crystal  symmetry  case  functional  result  experiment
Ga4As3P  Cm, #8  -1% biaxial strain in the (001) plane  HSE06@PBE  computed bandgap energy 1.50 eV  Ga4As3P (alloy, F-43m): band gap = 1.72 eV (film, photoluminescence)
Sr2ZrNbO6  P4/mmm  at 9 GPa  r2SCAN  D(E) averaged from about 0.2 eV below to about 0.2 eV above E_F 0.199 states/eV per atom  -
SiGeO4  I4_1md, #109  -  PBE  computed bandgap energy 3.08 eV  -
MgZnO2  P4/mmm, #123  +0.75% biaxial strain in the (001) plane  PBEsol  energy relative to the unstrained structure 0.856 meV per atom; mean in-plane stress (negative in compression) 2.087 GPa  -